First-principles data

tetragonal Cs1 F6 Na2 Sc1 (space group I4/m) by DFT-r2SCAN → formation energy -3.3 eV per atom
orthorhombic N3 Nb1 Ti1 V1 (space group Imm2) by SevenNet-l3i5 (machine-learned potential) → formation energy -1.2 eV per atom
cubic Ba1 Bi1 O3 (space group Pm3̄m) by DFT-PBEsol → formation energy -1.8 eV per atom
Bi2SeTe2 (space group Cm) by DFT-r2SCAN (remark: doubtful: it includes the strain energy of another functional's geometry) → formation energy -0.2 eV per atom; vs lab value: Bi2SeTe2 (R-3m): formation enthalpy -102 kJ/mol (at 298 K, by electromotive force measurements)
AgCuSn2 (space group P-3m1) by PET-OMat-S (machine-learned potential) → formation energy 0.0 eV per atom
Te3O5Se4 (space group Amm2) by rev-vdW-DF2 → formation energy -0.3 eV per atom
orthorhombic Al3 As1 P1 Sb1 (space group Imm2) by DFT-PBE → formation energy -0.4 eV per atom
cubic Hf1 O6 Sn1 Sr2 (space group Fm3̄m) by revPBE → formation energy -2.7 eV per atom